[r2SCAN+rVV10] silver aluminum ditelluride (AgAlTe₂) (P4̄m2, tetragonal): net magnetic moment = 0.0 μB per atom
[DFT-r2SCAN] copper tantalum nitride (CuTaN₂) (Pna2₁, orthorhombic), (110)-oriented surface: ionization potential = 5.3 eV
[DFT-r2SCAN] Hf₅Nb₄C₆ (C2/m, monoclinic): calculated band gap = 0.0 eV
[r2SCAN+rVV10] tellurium(IV) oxide (TeO₂) (P2₁/c, monoclinic): shear modulus = 24 GPa, Young's modulus = 59 GPa [expt.: TeO2 (P41212): Young's modulus = 45 GPa; TeO2 (paratellurite, P41212): shear modulus = 20.4 GPa (298 K, isotropic average)]
[DFT-HSE06] KNb₁₃O₃₃ (P1, triclinic): calculated least direct gap = 3.68 eV
[DFT-r2SCAN] Zn₃Al₂S₆ (C2, monoclinic): shear modulus = 33 GPa, Young's modulus = 83 GPa
[DFT-r2SCAN] Zr₂AlN (Pmmn, orthorhombic): volume = 16 Å³ per atom
[r2SCAN+D4] NbTeSeI₂ (C2/m, monoclinic): calculated least direct gap = 1.07 eV
[DFT-HSE06] BaMgGeO₄ (P6₃, hexagonal): calculated least direct gap = 5.48 eV
[r2SCAN+rVV10] LiIn₅Se₈ (Pmma, orthorhombic): net magnetic moment = 0.0 μB per atom
[r2SCAN+D4] U2GeSe (C2/c): density = 10.30 g/cm³, energy above competing phases = -80 meV/atom, states at Fermi level = 0.36 per eV per atom
[HSEsol] KLi₂Sr₄Si₂Cl₃ (R3̄m, rhombohedral): formation energy = -1.3 eV per atom
[DFT-HSE06] SrZnPF (P4/nmm, tetragonal): calculated least direct gap = 1.71 eV, calculated band gap with spin-orbit coupling = 1.69 eV
[DFT (LDA)] TiV₂ZnC₂ (P6₃/mmc, hexagonal), compare: mixture: volume in LDA = 10.86 Å³ per atom, formation energy in LDA = -0.592 eV per atom
[HSE06+D3] copper dichloride (CuCl₂) (Cmc2₁, orthorhombic): calculated band gap = 2.6 eV
[DFT-r2SCAN] normal spinel magnesium indate, (310)-oriented surface (remark: may be polar): surface energy = 1.4 J/m²
[DFT-r2SCAN] Li₂PtSi₃ (P6₃/mmc, hexagonal), (101̄1)-oriented surface: work function = 4.2 eV
[r2SCAN+U] LiGdMg₂Mo₆O₁₆ (P3m1, trigonal): largest atomic moment = 6.85 μB, magnetisation = 0.00 T, lead of parallel spins over the best other order = -14 meV per magnetic atom
[r2SCAN+U] Ti₃SnO₈ (Cmmm, orthorhombic): net magnetic moment = 0.0 μB per atom
[DFT-r2SCAN] AlBO3 (P21/c): volume = 8 Å³ per atom [expt.: AlBO3 (R-3c): volume = 7.91 Å³/atom (diffraction)]
[DFT-r2SCAN] Hf₁₃Mo₃N₁₆ (Cmmm, orthorhombic): volume = 13 Å³ per atom
[HSEsol] Mg₆Cd₆Sn₁₂P₂₃H (P1, triclinic): volume = 24 Å³ per atom
[DFT-r2SCAN] B20 PtAl (P2₁3, cubic), (100)-oriented surface: work function = 4.5 eV
[DFT-r2SCAN] Hf₃Os₄Sn (P4/mmm, tetragonal): volume = 17 Å³ per atom
[DFT-r2SCAN] Ta2MoN3 (P-62m): net magnetic moment = 0.0 μB per atom
[r2SCAN+rVV10] InAl₂Sb₃ (C222, orthorhombic), (102)-oriented surface: surface energy = 0.7 J/m²
[DFT-r2SCAN] ordered Hf₀.₅Zr₀.₅C (P4/mmm, tetragonal): net magnetic moment = 0.0 μB per atom
[r2SCAN+D4] WTe₂S₂O₁₅ (Cc, monoclinic), (100)-oriented surface: ionization potential = 9.6 eV
[r2SCAN+rVV10] Be₇AlAsTe₇ (Pmm2, orthorhombic): calculated band gap = 2.0 eV
[r2SCAN+U with 0 eV on Fe] Cs4Fe5Ge7O24 (P-1), (100) surface, on: anion, u: Fe 0: adsorption energy of H on an anion = -2.04 eV
[DFT-r2SCAN] La₂N₃H₃ (Fddd, orthorhombic): volume = 15 Å³ per atom
[DFT-r2SCAN] tetrafluorogermane (GeF₄) (Cmce, orthorhombic): volume = 12 Å³ per atom [expt.: GeF4 (I-43m): volume = 16.50 Å³/atom (diffraction)]